{"compound": "zinc blende BeO", "method": "AFQMC", "cell volume per atom [Å3/atom]": 6.9, "experiment": "BeO (P63mc): volume 6.90 Å³/atom (diffraction)"}
{"compound": "ordered MgS₀.₄Te₀.₆", "space_group": "No. 119", "system": "+1.8% [110]/[001] shear strain", "method": "DFT (PBEsol)", "remark": "without LO-TO splitting", "highest Γ-point phonon frequency [cm⁻¹]": 331}
{"compound": "V3Nb3Pt2", "space_group": "R32", "method": "DFT (r2SCAN)", "formation energy [eV per atom]": -0.43}
{"compound": "IrPS", "space_group": "No. 198", "system": "under uniaxial strain of +2.4% in the [001] direction", "method": "DFT (PBEsol)", "cell volume per atom [Å3/atom]": 15.1}